Compound, Space group, System, lab value, Theory, Remark, Result
hexagonal Co₂In intermetallic, P6₃/mmc, -, -, PET-OMat-S (machine-learned potential), -, elastic constant C44 12.39 GPa; Poisson's ratio (Hill average) 0.417; longitudinal speed of sound in a polycrystal 4.225 km/s; transverse speed of sound in a polycrystal 1.592 km/s; elastic Debye temperature 222.5 K
tetragonal indium gallium aluminum antimonide (In₂GaAl₂Sb₅), I4̄m2, -, -, PET-OMAD-S (machine-learned potential), -, elastic constant C44 30.99 GPa; Poisson's ratio (Hill average) 0.282; Vickers hardness (empirical estimate) 3.560 GPa; longitudinal speed of sound in a polycrystal 3.889 km/s; transverse speed of sound in a polycrystal 2.142 km/s; elastic Debye temperature 226.0 K
HfFePd6, P4/mmm, -, -, PET-OMat-S (machine-learned potential), not the ground state, elastic constant C44 100.3 GPa; Poisson's ratio (Hill average) 0.306; longitudinal speed of sound in a polycrystal 4.760 km/s; transverse speed of sound in a polycrystal 2.519 km/s; elastic Debye temperature 336.8 K
Mn5Fe2Ni7, P4/mmm, -, -, SevenNet-l3i5 (machine-learned potential), doubtful: the cell is unstable against strain in DFT, elastic constant C44 111.8 GPa; Poisson's ratio (Hill average) 0.367
RbNaPb2Sb2, P3m1, -, -, PET-OMat-S (machine-learned potential), -, elastic constant C44 9.58 GPa; Poisson's ratio (Hill average) 0.276; longitudinal speed of sound in a polycrystal 2.249 km/s; transverse speed of sound in a polycrystal 1.252 km/s; elastic Debye temperature 123.3 K
trigonal C5 Si2 Ti1 V2, P3m1, -, -, PET-OMat-S (machine-learned potential), -, elastic constant C44 30.72 GPa; Poisson's ratio (Hill average) 0.350; longitudinal speed of sound in a polycrystal 8.356 km/s; transverse speed of sound in a polycrystal 4.014 km/s; elastic Debye temperature 595.3 K
tetragonal B1 Cu2 In1 Te4, I4̄, -, -, SevenNet-0 (machine-learned potential), -, elastic constant C44 17.00 GPa; Poisson's ratio (Hill average) 0.385; longitudinal speed of sound in a polycrystal 3.393 km/s; transverse speed of sound in a polycrystal 1.465 km/s; elastic Debye temperature 165.4 K
Heusler LuNi₂Sn, Fm3̄m, on the lattice of UNi2Sn, -, GGA-PBEsol, -, elastic constant C44 35.65 GPa; largest spin moment on one atom 0.000 μB; Poisson's ratio (Hill average) 0.360; longitudinal speed of sound in a polycrystal 3.925 km/s; transverse speed of sound in a polycrystal 1.836 km/s; elastic Debye temperature 243.1 K
tetragonal VRu₈ intermetallic, I4/mmm, -, -, GFN1-xTB (tight binding), -, elastic constant C44 208.9 GPa; Poisson's ratio (Hill average) 0.211; longitudinal speed of sound in a polycrystal 6.028 km/s; transverse speed of sound in a polycrystal 3.647 km/s; elastic Debye temperature 505.7 K
Ti, Fd-3m, -, "Ti (P63/mmc): Poisson's ratio = 0.34 (>99% pure), longitudinal speed of sound = 6260 m/s (293 K), transverse speed of sound = 3182 m/s (293 K); Ti (hexagonal, P63/mmc): Debye temperature = 426 K (approximate)", r²SCAN, -, elastic constant C44 36.52 GPa; largest spin moment on one atom 0.975 μB; Poisson's ratio (Hill average) 0.334; longitudinal speed of sound in a polycrystal 5.836 km/s; transverse speed of sound in a polycrystal 2.914 km/s; elastic Debye temperature 370.4 K
trigonal cesium lithium chromium hydride (Cs₂LiCrH₆), P3̄m1, -, -, GGA-PBEsol, -, elastic constant C44 5.52 GPa; largest spin moment on one atom 2.856 μB; magnetocrystalline anisotropy (positive for an easy axis) -0.004 meV/atom; magnetocrystalline anisotropy per volume (positive for an easy axis) -0.040 MJ/m³; orbital moment of the most magnetic element -0.023 μB; Poisson's ratio (Hill average) 0.257
rhombohedral hafnium thallium nitride (Hf₂TlN), R3m, -, -, MACE-MPA-0 (machine-learned potential), -, elastic constant C44 50.09 GPa; Poisson's ratio (Hill average) 0.299; longitudinal speed of sound in a polycrystal 3.874 km/s; transverse speed of sound in a polycrystal 2.075 km/s; elastic Debye temperature 268.3 K
rocksalt AlP, Fm3̄m, -, AlP (F-43m): Debye temperature = 687 K (300 K), GGA-PBEsol, -, elastic constant C44 35.64 GPa; Poisson's ratio (Hill average) 0.308; longitudinal speed of sound in a polycrystal 7.584 km/s; transverse speed of sound in a polycrystal 3.991 km/s; elastic Debye temperature 527.2 K
tetragonal titanium nickel arsenide (TiNi₅As), P4/mmm, -, -, PET-OMat-S (machine-learned potential), -, elastic constant C44 90.21 GPa; Poisson's ratio (Hill average) 0.321; longitudinal speed of sound in a polycrystal 5.775 km/s; transverse speed of sound in a polycrystal 2.964 km/s; elastic Debye temperature 426.3 K
tetragonal Rh₄AuMg₃ intermetallic, P4/mmm, -, -, PET-OMat-S (machine-learned potential), -, elastic constant C44 93.95 GPa; Poisson's ratio (Hill average) 0.320; longitudinal speed of sound in a polycrystal 4.700 km/s; transverse speed of sound in a polycrystal 2.420 km/s; elastic Debye temperature 324.5 K
tetragonal silver aluminum selenide (AgAlSe₂), P4₂/m, -, -, SevenNet-0 (machine-learned potential), -, elastic constant C44 1.52 GPa; Poisson's ratio (Hill average) 0.238; longitudinal speed of sound in a polycrystal 1.742 km/s; transverse speed of sound in a polycrystal 1.021 km/s; elastic Debye temperature 104.1 K
trigonal Pt₃Co₃Ni₄ intermetallic, P3m1, -, -, EAM (force field), -, elastic constant C44 60.66 GPa; Poisson's ratio (Hill average) 0.357; longitudinal speed of sound in a polycrystal 4.408 km/s; transverse speed of sound in a polycrystal 2.077 km/s; elastic Debye temperature 302.6 K
rhombohedral Ru₃Co₂Ga₅ intermetallic, R3̄m, -, -, MACE-MPA-0 (machine-learned potential), -, elastic constant C44 71.94 GPa; Poisson's ratio (Hill average) 0.316; longitudinal speed of sound in a polycrystal 5.466 km/s; transverse speed of sound in a polycrystal 2.837 km/s; elastic Debye temperature 399.1 K
hexagonal K₂In intermetallic, P6/mmm, -, -, PET-OMAD-S (machine-learned potential), -, elastic constant C44 4.20 GPa; Poisson's ratio (Hill average) 0.259; longitudinal speed of sound in a polycrystal 2.546 km/s; transverse speed of sound in a polycrystal 1.451 km/s; elastic Debye temperature 142.5 K
cubic nickel cobalt silicide (Ni₂CoSi), F4̄3m, -, -, r²SCAN, -, elastic constant C44 135.0 GPa; Poisson's ratio (Hill average) 0.422
tetragonal uranium silver silicide (UAg₂Si₂), I4/mmm, -, -, PET-OMat-S (machine-learned potential), -, elastic constant C44 53.39 GPa; Poisson's ratio (Hill average) 0.292; longitudinal speed of sound in a polycrystal 4.284 km/s; transverse speed of sound in a polycrystal 2.322 km/s; elastic Debye temperature 292.3 K
tetragonal As2 Ga4 N1 P1, P4̄m2, -, -, PET-MAD-S 1.6 (machine-learned potential), -, elastic constant C44 66.98 GPa; Poisson's ratio (Hill average) 0.246; Vickers hardness (empirical estimate) 8.055 GPa; longitudinal speed of sound in a polycrystal 5.510 km/s; transverse speed of sound in a polycrystal 3.199 km/s; elastic Debye temperature 397.0 K
tetragonal Ti₄AuAl₃ intermetallic, P4/mmm, -, -, SevenNet-l3i5 (machine-learned potential), -, elastic constant C44 64.29 GPa; Poisson's ratio (Hill average) 0.344; longitudinal speed of sound in a polycrystal 5.262 km/s; transverse speed of sound in a polycrystal 2.568 km/s; elastic Debye temperature 338.0 K
hexagonal tantalum niobium titanium nitride (Ta₂Nb₂TiN₅), P6̄m2, -, -, PET-OMat-S (machine-learned potential), -, elastic constant C44 177.3 GPa; Poisson's ratio (Hill average) 0.228; longitudinal speed of sound in a polycrystal 7.555 km/s; transverse speed of sound in a polycrystal 4.485 km/s; elastic Debye temperature 668.9 K
B2 CoAl, Pm3̄m, -, "Debye temperature = 630 K (calorimetric, adiabatic low-temperature calorimetry)", HSE, -, elastic constant C44 165.7 GPa; Poisson's ratio (Hill average) 0.203; longitudinal speed of sound in a polycrystal 7.952 km/s; transverse speed of sound in a polycrystal 4.854 km/s; elastic Debye temperature 715.6 K
tetragonal Co1 Fe1 Ga2 Ir2 Zr2, P4̄m2, -, -, MACE-MPA-0 (machine-learned potential), -, elastic constant C44 91.01 GPa; Poisson's ratio (Hill average) 0.355; longitudinal speed of sound in a polycrystal 4.788 km/s; transverse speed of sound in a polycrystal 2.269 km/s; elastic Debye temperature 306.7 K
cubic TiAg₂Al intermetallic, Fm3̄m, on the lattice of TiCu2Al, -, HISS, -, elastic constant C44 154.2 GPa; Poisson's ratio (Hill average) 0.396
trigonal As1 B6 P3 Sb2, P3m1, -, -, GGA-PBEsol, -, elastic constant C44 105.2 GPa; Poisson's ratio (Hill average) 0.168; Vickers hardness (empirical estimate) 17.56 GPa; longitudinal speed of sound in a polycrystal 7.863 km/s; transverse speed of sound in a polycrystal 4.968 km/s; elastic Debye temperature 675.5 K
rhombohedral lanthanum iridium oxide (La₆IrO₁₂), R3̄, -, -, SevenNet-l3i5+D3(BJ) (machine-learned potential), -, elastic constant C44 43.92 GPa; Poisson's ratio (Hill average) 0.334; longitudinal speed of sound in a polycrystal 5.181 km/s; transverse speed of sound in a polycrystal 2.584 km/s; elastic Debye temperature 343.4 K
tetragonal Co1 Ge1 La1 N1, P4/nmm, -, -, PET-OMat-S (machine-learned potential), -, elastic constant C44 70.84 GPa; Poisson's ratio (Hill average) 0.287; longitudinal speed of sound in a polycrystal 5.379 km/s; transverse speed of sound in a polycrystal 2.940 km/s; elastic Debye temperature 386.5 K
tetragonal iron aluminum silicide (Fe₅Al₄Si), P4/mmm, -, -, PET-OMat-S (machine-learned potential), -, elastic constant C44 134.2 GPa; Poisson's ratio (Hill average) 0.273; longitudinal speed of sound in a polycrystal 7.118 km/s; transverse speed of sound in a polycrystal 3.980 km/s; elastic Debye temperature 583.2 K
tetragonal O2 Rb5 Rh1 Te1, P4/mmm, -, -, SevenNet-l3i5+D3(BJ) (machine-learned potential), -, elastic constant C44 6.27 GPa; Poisson's ratio (Hill average) 0.301; longitudinal speed of sound in a polycrystal 2.811 km/s; transverse speed of sound in a polycrystal 1.499 km/s; elastic Debye temperature 155.2 K